Calculated properties

1. HfTiO4 (C2/m), (100) surface, 6.0 Å film: r²SCAN theoretical VBM–CBM gap 4.18 eV; vs measured: HfTiO4 (orthorhombic, Pbcn): optical gap 3.42 eV (film, as deposited, indirect allowed transition, XPS Hf:Ti 0.48:0.52, optical absorption)
2. (10-10)-oriented wurtzite cadmium telluride surface (P6_3mc), 12.1 Å thin film: PBE+D3 IP 5.32 eV; vs measured: CdTe (F-43m): ionisation energy 5.78 eV
3. alpha-cristobalite germanium dioxide, F_O defect, site fraction 1/16: GGA-PBEsol substitution energy E_sub 0.93 eV
4. Ta2AsP (Imm2): GGA-PBEsol E_f -0.80 eV/atom
5. (110)-oriented cubic Ni2GaAl surface (Fm-3m), 8.1 Å thin film: r²SCAN near-Fermi-level density of states (DOS, window half-width ≈ 0.2 eV) 0.460 states/eV per atom
6. trigonal Cd2AsI (P3m1): PET-OMAD-S+D3(BJ) (machine-learned potential) G_VRH 8.53 GPa, VRH-averaged elastic modulus E 23.50 GPa, elastic constant C11 69.82 GPa, elastic constant C12 42.09 GPa, elastic constant C13 9.78 GPa, elastic constant C33 44.55 GPa
7. In2Al5Ga (Fmmm): GGA-PBE mean separation ⟨d⟩ between gallium and its 11 closest neighbors 2.943 Å
8. cubic cesium aluminate (CsAlO2) (Fd-3m), N_O defect, site fraction 1/16: DFT-LDA (remark: doubtful) highest spin magnetic moment among all atomic sites 0.256 Bohr magnetons
9. CuZnAl4 (I422), Cd substituting for Cu, 1 in 4: PET-OMat-S (machine-learned potential) substitution energy E_sub 1.46 eV
10. HfTiN (Cmmm), (010) surface, 11.2 Å film: GGA-PBEsol E_vac − E_F 3.62 eV
11. Ti2SeS3, two-dimensional structure: HSE (remark: doubtful: it includes the strain energy of another functional's geometry) mixing energy relative to isostructural TiS2 and TiSe2 sheets 0.749 meV per atom
12. (110)-oriented B1 zirconium nitride surface, 6.5 Å thin film: GGA-PBE surface energy σ 2.63 J/m2
13. trigonal ReSSe (P-3m1), two-dimensional structure, 1-layer slab: PBE+D3(BJ) cleavage energy 0.64 J/m2
14. wurtzite CdSe (P63mc), (10-10) surface, 11.2 Å film: PBE+D3(BJ) IP 5.73 eV; vs measured: CdSe (P63mc): ionisation energy 6.65 eV
15. WMo (P21/m): r²SCAN near-Fermi-level density of states (DOS, window half-width ≈ 0.2 eV) 0.459 states/eV per atom, mean Fermi velocity ⟨v_F⟩ 7.959 10⁵ m/s
16. (11-20)-oriented trigonal In2AsSb surface (P3m1), 6.7 Å thin film: GGA-PBEsol IP 5.01 eV
17. (11-20)-oriented rhombohedral BaCaF4 surface (R-3m), 10.3 Å thin film: PBE0@PBE theoretical VBM–CBM gap 8.08 eV
18. (11-20)-oriented rhombohedral CdZnO2 surface (R3m), 6.9 Å thin film: HSE theoretical direct band gap 2.196 eV
19. MoSi2-type FeAl2 (I4/mmm), neutral C interstitial, 27-atom cell: MS2 theoretical energy gap between occupied and unoccupied states 0.000 eV
20. trigonal NiCuAl3 (P-3m1), Au_Cu defect, site fraction 1/6: rev-vdW-DF2 near-Fermi-level density of states (DOS, window half-width ≈ 0.4 eV) 0.205 states/eV per atom
21. (010)-oriented monoclinic HgP4 surface (P2_1/c), 10.4 Å thin film: r2SCAN+rVV10 surface energy σ 0.85 J/m2
22. SnSi5C6 (P3m1): GFN1-xTB (tight binding) elastic constant C13 82.82 GPa, elastic constant C33 425.6 GPa, elastic constant C44 96.19 GPa
23. tetragonal LaCuSbO (P4/nmm): GGA-PBE theoretical VBM–CBM gap 0.00 eV
24. trigonal NiFePdCo (P31m): GGA-PBEsol net magnetization 1.38 μ_B/atom; vs measured: Fe0.25Co0.25Ni0.25Pd0.25 (alloy, Fm-3m): saturation moment per atom 1.478 μB (magnetization isotherm at 50 K)